Simulation summary

ZnZrN2 in I-42d by PET-OMat-S (machine-learned potential) → formation enthalpy -0.91 eV per atom
CsKRb2Li4Te4 in I4mm by HSE → computed bandgap energy 3.08 eV
In2Ga2Al3N7 in R3m by r²SCAN → lowest Γ-point phonon frequency excluding acoustic modes (imaginary reported as negative) 54.30 cm-1, average lattice thermal conductivity at 300 K 67.00 W/(m K), 300 K lattice thermal conductivity (LTC) transverse to the c axis 86.16 W/(m K), lattice thermal conductivity (κ_xx + κ_yy + κ_zz)/3 at 300 K with one isotope per element 70.81 W/(m K)
MnB2 in P63/mmc by HSE (remark: doubtful) → lowest Γ-point phonon frequency excluding acoustic modes (imaginary reported as negative) 127.8 cm-1
BaZnGa2Al in I-4m2, +2% uniaxial strain along [001] by PET-MAD-S 1.6 (machine-learned potential) → lowest Γ-point phonon frequency excluding acoustic modes (imaginary reported as negative) 65.26 cm-1
V3Ru in Cmcm, in the unit cell of Ti3Ru by mBEEF → near-Fermi-level density of states (DOS, window half-width ≈ 0.2 eV) 0.697 states/eV per atom
Au4Sn in I4/m by MACE-MPA-0 (machine-learned potential) → formation enthalpy -0.05 eV per atom
InGa2BSb4 in R3m by MACE-MPA-0 (machine-learned potential) → elastic tensor component C44 18.41 GPa, Poisson's ratio (Voigt–Reuss–Hill average) 0.316, Vickers hardness H_V from an empirical formula 3.178 GPa, polycrystalline longitudinal elastic wave velocity v_l 3.771 km/s, v_t (polycrystal) 1.956 km/s, Θ_D (elastic) 213.7 K
distrontium diphosphate in C2/m, [001], [010] shear strain component = +3.38% by DFT-LDA → computed bandgap energy 4.72 eV
K2HgSiSe4 in I-42m by GGA-PBEsol → computed bandgap energy 1.85 eV
SnGeS2 in Pm by r2SCAN+rVV10 → V/N 23.3 A^3/atom
Ca2Zn3O5 in R-3m by PET-MAD-S 1.6 (machine-learned potential) → modulus of rigidity (Hill average) 51.51 GPa, Young's modulus (Voigt–Reuss–Hill average) 138.0 GPa, elastic tensor component C11 224.6 GPa, elastic tensor component C12 117.1 GPa, elastic tensor component C13 87.20 GPa, elastic tensor component C33 254.2 GPa
LiPdP in F-43m, in the unit cell of CuPdP by GGA-PBEsol → near-Fermi-level density of states (DOS, window half-width ≈ 0.2 eV) 0.501 states/eV per atom, ⟨v_F⟩ 7.395 10⁵ m/s, Drude ħω_p (rms average over x, y and z) 7.337 eV, product of resistivity and electron mean free path, averaged over directions 7.146 10⁻¹⁶ Ω m²
RbCsMgBrCl3 in I4mm, (001) biaxial strain, ε_∥ = +3%, ε_⊥ = 0 by GGA-PBEsol → computed smallest valence-to-conduction band gap at the same k-point 4.462 eV
rhombohedral elemental selenium in R-3, at a pressure of 8 GPa by DFT-LDA (remark: without LO-TO splitting) → highest Γ-point phonon frequency 199 cm-1; vs measured: Se (P3221) at ambient pressure: highest zone-centre phonon = 237 cm⁻¹ (Raman-active A1 mode)
NiCu2Sn in P4/mmm by WC → near-Fermi-level density of states (DOS, window half-width ≈ 0.2 eV) 0.444 states/eV per atom, ⟨v_F⟩ 7.105 10⁵ m/s
Th3Se3H3IBr2 in Cm by HSE06+D3(BJ) → V/N 23.5 A^3/atom
CaZr2Pt2 in I4/mmm by HSEsol (remark: without LO-TO splitting) → highest Γ-point phonon frequency 238 cm-1
In4AlPN4 in Imm2 by r²SCAN → energy relative to the composition-weighted average of In4AlP5 and In4AlN5 in their Imm2 forms 99.18 meV/atom
Y4Se3S3 in Pmc21 by GGA-PBEsol → conduction-band effective mass 0.36 m_0
TaZrC in P3m1, on the lattice of HfZrC by GGA-PBEsol (remark: without LO-TO splitting) → highest Γ-point phonon frequency 556 cm-1
Ca2AlSi in Amm2 by GGA-PBEsol (remark: without LO-TO splitting) → highest Γ-point phonon frequency 349 cm-1
NaAgHgGeSSe3 in P1, +1% (010) biaxial strain by DSH+SOC → computed smallest valence-to-conduction band gap at the same k-point 1.592 eV
Cs2TeICl5 in I4mm by r²SCAN → formation enthalpy -1.44 eV per atom